Ga$_{2}$PBi in I$\bar{4}$2d, (110) surface, 8.3 Å slab; PBEsol; CBM depth below vacuum: 3.93 eV
nickel gold indium antimonide Ni$_{2}$AuInSb in P3m1, (11$\bar{2}$0) surface, 6.3 Å slab; PBEsol+DMFT; theoretical energy gap: 0.00 eV
intermetallic SrZrCu$_{10}$ in Pmmm; PBEsol; density of states N(E) averaged over approximately E$_{F}$ ± 0.4 eV: 0.552 states/eV per atom
ordered InP$_{0.75}$As$_{0.25}$ in P3m1; r2SCAN; harmonic mean of the directional hole effective masses: 0.161 m₀
intermetallic LaInAl in Pnma, neutral vacant indium site, 24 atoms/cell; r2SCAN; mean outward relaxation of the nearest neighbours around the defect: 0.095 Å; maximum host-atom displacement: 0.428 Å
potassium thallium indium oxide K$_{2}$TlInO$_{4}$ in P2/m, tin on the indium site, substituted fraction x = 1/4; PBEsol; energy of substitution: -0.06 eV
CaScZnGa, (110) film, about 7 Å thick, with Mg for the outermost Ca; HSE06; density of states N(E) averaged over approximately E$_{F}$ ± 0.2 eV: 0.414 states/eV per atom
intermetallic MnFe$_{2}$PdNi$_{2}$, (110)-cut slab, t ≈ 7 Å, outermost Mn atoms replaced with Pt; HSE06; total magnetic moment per atom: 1.76 Bohr magnetons per atom
Al$_{3}$GaBAs$_{5}$ in Imm2, (100) surface, 7.7 Å slab; HSE06; VBM depth below vacuum: 5.42 eV
intermetallic Co$_{5}$CuAl$_{6}$ in Cmmm, manganese on the cobalt site (site 3 of 3), with 20% manganese; rVV10; density of states N(E) averaged over approximately E$_{F}$ ± 0.4 eV: 0.583 states/eV per atom; spin polarization P close to the Fermi level: 6.47 %; total spin magnetic moment of the cell: 0.501 Bohr magnetons; max. atomic spin moment m$_{s}$: 0.332 Bohr magnetons
K3Na2I5 in Immm, (100) surface, 9.5 Å film; r2SCAN; CBM depth below vacuum: 1.64 eV
intermetallic Sr$_{3}$Au$_{2}$Sn in P4/mmm; HSE06; theoretical energy gap: 0.00 eV
sodium chromium fluoride Na$_{2}$CrF$_{4}$ in P2$_{1}$/c, (010) surface, 14.0 Å slab; HSE06; CBM depth below vacuum: 1.04 eV
BaGaSbF in P4/nmm, neutral N interstitial, 32-atom cell, from the pure elements; PET-MAD-S 1.6 (machine-learned potential); ΔE$_{f}$: 0.50 eV
HfAgZn in P4/nmm, (001) surface, 10.7 Å film; PBEsol; density of states N(E) averaged over approximately E$_{F}$ ± 0.2 eV: 1.154 states/eV per atom
intermetallic CaPd$_{12}$ in P6/mmm, cadmium on the palladium site (15-fold site), with 8.33% cadmium; r2SCAN; cell parameter a: 5.249 Å; lattice parameter c: 9.142 Å; average distance from the dopant site to its 15 nearest neighbors: 3.039 Å; change in cell volume per atom: 2.010 %
ordered Mg$_{0.25}$Cd$_{1.75}$Si in P$\bar{4}$3m; r2SCAN; density of states N(E) averaged over approximately E$_{F}$ ± 0.4 eV: 0.174 states/eV per atom; energy relative to the composition-weighted average of Mg$_{2}$Si and Cd$_{2}$Si in their Fm$\bar{3}$m forms: -6.193 meV/atom
intermetallic RuNi$_{2}$Al$_{3}$ in P4/mmm, (101) surface, 11.2 Å slab; PBEsol; workfunction: 4.50 eV
SiO$_{2}$ in P6$_{3}$22, platinum on the silicon site, substituted fraction x = 1/12; SCAN+rVV10 (remark: doubtful: it includes the strain energy of another functional's geometry); energy of substitution: 11.67 eV
barium niobium nickel arsenide BaNbNiAs$_{2}$ in I$\bar{4}$m2, bismuth on the arsenic site, substituted fraction x = 1/10; optPBE-vdW (remark: doubtful: it includes the strain energy of another functional's geometry); energy of substitution: 1.56 eV
Mg2C in Fm-3m, (111) surface, 15.7 Å film; GW (G0W0 from r2SCAN); theoretical E$_{g}$^dir: 1.708 eV
yttrium scandium oxide Y$_{4}$Sc$_{2}$O$_{9}$ in P2$_{1}$/c; PBEsol; volume per atom: 14.1 Å³/atom
BiAs$_{3}$S$_{6}$ in P2$_{1}$/m, tellurium on the sulfur site (site 1 of 6), substituted fraction x = 1/24; r2SCAN+D3(BJ); cell parameter a: 11.39 Å; unit-cell parameter b: 3.717 Å; lattice parameter c: 11.62 Å; average distance from the dopant site to its 3 nearest neighbors: 2.763 Å; change in cell volume per atom: 2.504 %
VRh2 in Pnma; v2-sregTM; density of states N(E) averaged over approximately E$_{F}$ ± 0.4 eV: 0.924 states/eV per atom
rubidium palladium hydride Rb$_{2}$PdH$_{4}$ in I4/mmm, (100) surface, 9.0 Å slab; PBEsol; γ$_{surf}$: 0.23 J/m2
titanium niobium nitride Ti$_{2}$Nb$_{3}$N$_{5}$ in C2/m, (010) surface, 8.6 Å slab; HSE06 (remark: doubtful: it includes the strain energy of another functional's geometry); γ$_{surf}$: 1.25 J/m2
cesium platinum sulfide Cs$_{2}$Pt$_{3}$S$_{4}$ in Fmmm; HSE06; cell parameter a: 6.463 Å; unit-cell parameter b: 10.95 Å; lattice parameter c: 14.23 Å; vs measured: a = 6.39, b = 10.86, c = 13.6 Å (diffraction, on the paper's own axes)
Ge$_{8}$SnSe$_{7}$ in P1, closely spaced dopants; r2SCAN+rVV10; defect–defect interaction energy (negative if attractive): -0.482 eV
intermetallic PtNi$_{3}$Al$_{4}$ in I4/mmm, (100) surface, 6.2 Å slab; HISS; workfunction: 4.95 eV
AlIn$_{4}$P$_{4}$As in I$\bar{4}$m2, (100) surface, 6.2 Å slab; HSE06; CBM depth below vacuum: 4.57 eV
vanadium telluride VTe$_{5}$ in Cmcm; BEEF-vdW; density of states N(E) averaged over approximately E$_{F}$ ± 0.4 eV: 0.332 states/eV per atom; max. atomic spin moment m$_{s}$: 1.229 Bohr magnetons
ScPt2Zn in P63/mmc, (11-20) surface, 10.6 Å film; MS-B86bl; workfunction: 4.29 eV